Simulation summary

formula	space group	system	theory	remark	result	experiment
Ni6Ca3Sb4As2	No. 71	(1 3 0) slab	BEEF-vdW, on RPBE's structures	-	adsorption energy of C by BEEF-vdW 2.65 eV; adsorption energy of CH3 by BEEF-vdW 0.93 eV; adsorption energy of C less that of CH3 by BEEF-vdW 1.72 eV	-
Bi2Ge2S5	No. 164	-	HSE06+D3	-	calculated band gap 0.83 eV	-
SnAg2Se3	No. 9	-	r2SCAN+rVV10	-	formation energy -0.27 eV/atom	-
Sc2TeS2	No. 71	point defect Ni_i	the study of a defect (r2SCAN+rVV10, against HSE06's band edges)	-	defect's formation energy in mid-gap, under the growth that favours it 0.28 eV; interstitial's formation energy in mid-gap, from its element 0.28 eV	-
Bi2O2Se	I4/mmm	-	r2SCAN+rVV10	-	magnetic moment 0.00 μB/atom	-
rubidium silicofluoride	No. 225	-	r2SCAN+rVV10	-	volume 15.8 Å³/atom	-
La3BaTe4	No. 166	-	r2SCAN+rVV10	-	mean surface energy of the equilibrium shape 0.53 J/m²; share of the equilibrium shape on its main form of face 100 %; flatness of the equilibrium shape 1; elongation of the equilibrium shape 1.01; sphericity of the equilibrium shape 0.81; formation energy of a 5 nm particle -1.721 eV per atom	-
CuC3H6S3I	No. 2	-	r2SCAN+rVV10	-	volume 14.6 Å³/atom	volume = 15.49 Å³/atom (293 K, diffraction)
MnMgLa2O6	No. 148	-	r2SCAN+U	-	elongation of the equilibrium shape 1; flatness of the equilibrium shape 1.02; share of the equilibrium shape on its main form of face 46 %; mean surface energy of the equilibrium shape 1.35 J/m²; formation energy of a 5 nm particle -3.075 eV per atom; sphericity of the equilibrium shape 0.921	-
Ga2AlAsTe3	P1	(203) surface	DFT (r2SCAN)	-	surface energy 0.44 J/m2	-
Rh3NiY4	No. 6	-	DFT (r2SCAN)	-	bulk modulus 94 GPa	-
silver aluminium oxide	No. 194	-	r2SCANh	-	magnetic moment 0.00 μB/atom	-
Ni7Re3	No. 12	-	DFT (r2SCAN)	-	formation energy 0.09 eV/atom	-
Be7Mg8CaTe16	No. 82	-	HSEsol	-	density 4.31 g/cm³; energy above competing phases 78 meV/atom	-
CuLaTeSe	No. 14	(1 1 0) slab	r2SCAN+rVV10	-	surface energy 0.69 J/m2	-
In7ScLa24O48	No. 8	-	r2SCANh	-	calculated band gap with spin-orbit coupling 4.19 eV; density 6.28 g/cm³; energy above competing phases 35 meV/atom	-
TiCu4S4	No. 121	-	hybrid DFT (HSE06)	-	volume 17.7 Å³/atom	-
CrSmB4	No. 55	-	r2SCAN+rVV10	-	elongation of the equilibrium shape 1.032; flatness of the equilibrium shape 1.01; share of the equilibrium shape on its main form of face 25 %; mean surface energy of the equilibrium shape 2.84 J/m²; formation energy of a 5 nm particle -0.428 eV per atom; sphericity of the equilibrium shape 0.95	-
GaZnNi	No. 139	-	r2SCAN+rVV10	-	volume 13.2 Å³/atom	-
In15Cd8RuGe8As32	No. 82	-	r2SCAN+rVV10	-	formation energy -0.21 eV/atom	-
Y4SrO6	No. 63	(1 3 0) slab	DFT (r2SCAN)	-	adsorption energy of whole CH4 in r2SCAN -0.18 eV	-
SnNiCu2O4	No. 12	-	DFT (r2SCAN)	-	magnetic moment 0.00 μB/atom	-
Ga5CoSc	No. 123	(1 1 3) slab, ISPIN = 1	DFT (r2SCAN)	-	surface energy 1.28 J/m2	-
Ni2Ge3O8	No. 12	-	r2SCAN+U	-	largest atomic moment 1.68 μB; magnetisation 0.00 T; lead of parallel spins over the best other order -2 meV per magnetic atom	-
NbGdCaBaO6	No. 16	-	DFT (r2SCAN)	-	volume 14.4 Å³/atom	-
Li2MnN2	Ibam	-	DFT (r2SCAN)	-	shear modulus 51 GPa; Young's modulus 130 GPa	-
OsZr16Pb15O48	No. 1	-	DFT (r2SCAN)	-	formation energy -2.66 eV/atom	-
pyrite-type magnesium ditelluride	-	-	r2SCAN+rVV10	-	binding energy of a hydrogen-like donor 47.1 meV; orbital radius of a hydrogen-like donor 12.3 Å; static permittivity that screens a point charge 12.5	-
Ir2Ba7Na3	No. 65	-	DFT (r2SCAN)	-	density 4.00 g/cm³; energy above competing phases 8 meV/atom; cohesive energy 2.80 eV/atom; states at Fermi level 0.75 per eV per atom	-
Zr8C2N3	No. 12	(1 1 -1) slab	DFT (r2SCAN)	-	surface energy 2.12 J/m2	-
PtYbSb	No. 216	(3 3 1) slab	r2SCAN+rVV10	-	surface energy 1.34 J/m2	-
Ga31TiSb24As8	No. 1	-	r2SCAN+rVV10	the magnetic order is undecided	largest atomic moment 0.81 μB; magnetisation 0.01 T; lead of parallel spins over the best other order 0.0 meV per magnetic atom	-